DFT results

compound	space group	case	theory	remark	result	measured
Cu3S3SeTa	R3m	-	PET-OMat-S (machine-learned potential)	-	bulk modulus B0 37 GPa	-
2H-tin disulfide	-	point defect Sb_Sn, 1 in 9	MACE-MPA-0+D3(BJ) (machine-learned potential)	-	substitutional energy 0.94 eV	-
AsNbPTa	Imm2	(010) surface plane, 8.5 Å film	PBEsol	-	surface energy 2.83 J m⁻²	-
Sn3Se2Te	P-3m1	(11-20) surface, 8.7 Å film	revTPSS	doubtful: it includes the strain energy of another functional's geometry	surface energy 0.27 J m⁻²	-
AlGa3Sb4	P3m1	(11-20) surface plane, 4.3 Å film	PBEsol	-	avg. NN distance rNN 2.602 angstrom; film thickness (nucleus to nucleus) 2.766 angstrom; shortest interatomic contact 2.597 angstrom	-
GaInN3Y	Cc	-	PET-MAD-S 1.6+D3(BJ) (machine-learned potential)	-	bulk modulus B0 144 GPa	-
AlCu2GaO4	P-3m1	(11-20) surface plane, 7.3 Å film	PBEsol	-	surface energy 1.26 J m⁻²	-
vacancy-ordered double perovskite rubidium hexabromostannate	Fm-3m	(111) surface plane, 6.4 Å film	PET-MAD-S 1.6 (machine-learned potential)	-	surface energy 0.09 J m⁻²	-
As3O14PSi2	P1	-	HSE06	doubtful: it includes the strain energy of another functional's geometry	mixing energy relative to SiP2O7 and SiAs2O7 in the P21/c structure 6.937 meV/atom	-
AlAs2Ga2N	Imm2	(100) surface plane, 7.4 Å film	MS2	doubtful: it includes the strain energy of another functional's geometry	surface energy 0.68 J m⁻²	-
Li5Na3Se4	P-43m	-	r²SCAN+D3(BJ)	doubtful: the cell and its end members may not have kept one structure	mixing energy relative to Li2Se and Na2Se in the Fm-3m structure 55.01 meV/atom	-
Al2As5GaIn2	R3m	-	LDA	doubtful: it includes the strain energy of another functional's geometry	formation energy per atom -0.30 eV per atom	-
N6Nb3Ta2Zr	Amm2	-	PBE	-	formation energy per atom -1.21 eV per atom	-
niobium carbide (NbC)	F-43m	(110) surface plane, 5.1 Å film	SevenNet-l3i5 (machine-learned potential)	-	surface energy 1.76 J m⁻²	NbC (Fm-3m): mean surface energy 2.35 J/m²
Ga3NO3	R-3m	neutral point defect V_N, 28-atom cell	PBE	-	theoretical largest eigenvalue gap in the neighborhood of the Fermi level 0.851 eV; theoretical energy gap between occupied and unoccupied states 0.000 eV	-
AuCuSn2	P-3m1	(10-10) surface plane, 14.7 Å film	PBEsol	-	surface energy 0.83 J m⁻²	-
MgS3Zn2	P3m1	point defect Sn_Zn (site 1 of 2), under +1% of biaxial strain in the (0001) plane ({111} on the underlying cubic axes), 1 in 8	PBE+D3(BJ)	-	theoretical largest eigenvalue gap in the neighborhood of the Fermi level 1.170 eV; theoretical energy gap between occupied and unoccupied states 1.170 eV	-
Al2GeO7Si	Cm	(010) surface plane, 3.9 Å film	LDA	doubtful: the cell's symmetry or starting geometry may have kept it from a lower structure	ionisation energy 5.99 eV	-
CsLiH4SO5	Cm	neutral H vacancy (site 2 of 3), 24-atom cell, from the pure elements	r2SCAN	doubtful: it includes the strain energy of another functional's geometry	defect formation enthalpy ΔHf 2.80 eV	-
PtSeTe	P3m1	sheet, 2 layers	LDA	-	mean density of states in a window of roughly ±0.2 eV centred on EF 0.242 states/eV per atom	-
WGeSi	I4mm	-	r2SCAN	-	mean density of states in a window of roughly ±0.2 eV centred on EF 0.102 states/eV per atom	-
HfTe2	P-3m1	-	PBE+D3(BJ)	-	formation energy per atom -0.82 eV per atom	-
S5Se3Sn4	R3m	point defect Al_Sn (next to 3 S and 3 Se), 1 in 8	PBEsol	-	M_tot per cell 0.999 μB; max. atomic spin moment ms 0.144 μB	-
hexagonal cadmium telluride	-	(11-20) surface plane, 6.9 Å film	PBEsol	-	ionisation energy 5.48 eV	CdTe (phase not stated): ionisation energy 5.78 eV (photothreshold)
CoFe5Ni2Pt2	Pmm2	-	PBEsol	-	formation energy per atom -0.06 eV per atom	-
HfO8Ti2W	Cmm2	-	PBEsol	-	a-axis lattice constant 6.596 angstrom; b lattice parameter 6.706 angstrom; lattice constant c 6.040 angstrom	-
zabuyelite (Li2CO3)	C2/c	(001) surface, 11.2 Å film	PBEsol	-	theoretical energy gap 5.06 eV	bulk Li2CO3 (C2/c): optical gap 7.5 eV (roughly, between 7.1 and 7.6 eV by the onset's assumed shape, at 295 K, by reflection electron energy loss spectroscopy)
CdZnSe2	P3m1	(11-20) surface, 4.1 Å film	HSE06@PBE	-	ionisation energy 6.62 eV	-
BeCdHgSe3	P3m1	point defect Au_Hg, 1 in 4	r2SCAN	-	a-axis lattice constant 4.043 angstrom; lattice constant c 10.39 angstrom; average distance from the dopant site to its 4 nearest neighbors 2.572 angstrom; ΔV_atom/V_atom -1.716 %	-
AgMg	R-3m	-	PET-OMAD-S (machine-learned potential)	-	lowest ω_opt(Γ) (< 0 if imaginary) 116.4 cm-1	-
Be3SSe3Zn	R3m	-	MACE-MPA-0+D3(BJ) (machine-learned potential)	-	volume per atom 17.7 A^3/atom	-
Al2Ga2Lu3O12Sc	R3	-	SevenNet-0 (machine-learned potential)	-	bulk modulus B0 154 GPa	-